Simulation summary

[optB88-vdW] SrZnGa2Sn (space group Imm2), neutral Ga vacancy (5-fold site), 25-atom cell: density of states within about 0.4 eV of the Fermi level = 0.313 states/eV per atom
[revPBE0] In7AlAs8 (space group Pmm2, no. 25): calculated widest gap near the Fermi level = 1.208 eV, calculated gap between filled and empty levels = 1.208 eV
[LDA] KTlCl2 (space group R3m, no. 160): electron effective mass = 0.44 electron masses
[B1WC] wurtzite CdO (space group P63mc, no. 186): volume = 16.1 Å³ per atom; vs measured: CdO (Fm-3m): volume = 12.95 Å³/atom (diffraction)
[AM05] Pt5Al3 (space group Pbam, no. 55), Tl substitutional on Al (Tl_Al) (next to 2 Al and 10 Pt), 1 in every 12 substituted: density of states within about 0.4 eV of the Fermi level = 0.292 states/eV per atom
[r2SCAN+rVV10] Sc4CoZnGa2 (space group R-3m, no. 166), neutral Co antisite on the Zn site (Co_Zn), 32-atom simulation cell: density of states within about 0.4 eV of the Fermi level = 0.432 states/eV per atom, spin polarisation near the Fermi level = 0.08 %, net spin moment of the cell = 4.122 μB, largest spin moment on one atom = 1.695 μB
[LAK] W2CoPt5 (space group Amm2, no. 38) (remark: doubtful: it includes the strain energy of another functional's geometry): energy of mixing from WCo3 and WPt3 in the P63/mmc structure = 28.95 meV/atom
[r2SCAN+D4] InGaPSb (space group P3m1), Se substituting for Sb, 1 in 9 (remark: doubtful): substitution energy = -0.16 eV
[r2SCAN+SOC] Sc4SnBiN2 (space group P-6m2, no. 187), neutral Bi antisite on the Sn site (Bi_Sn), 32 atoms per supercell, pure elements as reference (remark: doubtful: it includes the strain energy of another functional's geometry): formation energy = 0.51 eV
[r2SCAN+SOC] LaSn (space group Cmcm, no. 63), (001) surface plane, t_film = 13.2 Å (remark: doubtful: it includes the strain energy of another functional's geometry): surface energy = 0.80 J/m²
[r²SCAN] TaP (space group I41md) (remark: doubtful: the k-mesh, or the interpolation on it, may be too coarse): lattice constant c = 11.44 Å; vs measured: a = 3.317, c = 11.33 Å
[MACE-MPA-0 (machine-learned potential)] La3NiSn (space group P63/mmc, no. 194), (10-10) surface plane, t_film = 12.8 Å: surface energy = 0.46 J/m²
[HSE06] Sn3Ge5Se5Te3 (space group Pm, no. 6), neutral vacancy on the Sn sublattice (V_Sn) (next to 2 Se and 1 Te), 32-atom simulation cell: calculated widest gap near the Fermi level = 0.662 eV, calculated gap between filled and empty levels = 0.000 eV
[MGGAC] Mg2Pt3Pd8 (space group P-1, no. 2): density of states within about 0.4 eV of the Fermi level = 0.993 states/eV per atom
[vdW-DF3-opt1] Rh5NiIn6 (space group P2/m, no. 10), (001) surface plane, t_film = 13.7 Å (remark: doubtful: it includes the strain energy of another functional's geometry): surface energy = 1.26 J/m²
[r²SCAN] wolframite-type ScTaO4 (space group P2/c, no. 13), Mo substitutional on Ta (Mo_Ta), 1 in every 4 substituted (remark: doubtful: two programs disagree under PBEsol): largest spin moment on one atom = 0.828 μB
[r2SCAN+SOC] Ti2W (space group I4/mmm), (110) surface, 9.0 Å film: density of states within about 0.2 eV of the Fermi level = 1.397 states/eV per atom
[rVV10] PbMnBr4 (space group P2/m, no. 10), sheet, number of layers: 1: cleavage energy = 0.24 J/m²
[r²SCAN] LiC2O2 (space group C2/m, no. 12), P substitutional on C (P_C) (site 2 of 2), 1 in every 20 substituted: substitution energy = 0.82 eV
[vdW-DF3-opt2] MgY2S3 (space group I4/mmm, no. 139), (001) surface plane, t_film = 8.2 Å (remark: doubtful: it includes the strain energy of another functional's geometry): surface energy = 1.12 J/m²
[r²SCAN] Cd2Hg2SSe3 (space group P3m1, no. 156), As substitutional on S (As_S), 1 in every 4 substituted: lattice constant a = 4.308 Å, lattice constant c = 14.16 Å, mean distance from the doped site to its 4 nearest neighbours = 2.571 Å, change in volume per atom = 0.424 %
[r2SCAN+rVV10] Mg4LaGa3 (space group P4/mmm), neutral Ga vacancy (9-fold site), 32-atom cell: density of states within about 0.4 eV of the Fermi level = 0.370 states/eV per atom
[HLE17] Al2NP (space group Pmc21): electron effective mass = 0.28 electron masses
[LAK] Zr6AlAs2 (space group P-62m): density of states within about 0.4 eV of the Fermi level = 0.395 states/eV per atom
[HSE06] ZrTiSnS6, Br substitutional on S (Br_S) (site 1 of 2) in a sheet, 1 in every 24 substituted (remark: doubtful): net spin moment of the cell = 1 μB
[MGGAC] Ba2Ta2O7 (space group C2/m, no. 12), (110) surface plane, t_film = 6.2 Å: electron affinity = 1.69 eV
[PET-OMat-S (machine-learned potential)] Cu2InAlSe4 (space group I-42m, no. 121): elastic constant C44 = 32.76 GPa, Poisson's ratio (Hill average) = 0.322, longitudinal speed of sound in a polycrystal = 4.197 km/s, transverse speed of sound in a polycrystal = 2.152 km/s, elastic Debye temperature = 249.9 K
[EAM (force field)] FeCoPd4Ni5 (space group Cm, no. 8): bulk modulus = 155 GPa
[r2SCAN+rVV10] LiNbO3-type ZnGeO3, Fe substitutional on Zn (Fe_Zn), 1 in every 8 substituted: largest spin moment on one atom = 3.531 μB
[MACE-MPA-0 (machine-learned potential)] Zr6PtSb2 (space group P31m, no. 157), As substitutional on Sb (As_Sb), 1 in every 12 substituted: substitution energy = -0.57 eV
[HSE06] Ti2IrRh (space group Cmcm, no. 63), (001) surface plane, t_film = 6.4 Å: work function = 4.43 eV
[PBEsol] monoclinic Ag2CO3, Te substitutional on Ag (Te_Ag), 1 in every 12 substituted (remark: doubtful: a label or description may not fit the structure that was computed): mean distance from the doped site to its 3 nearest neighbours = 2.383 Å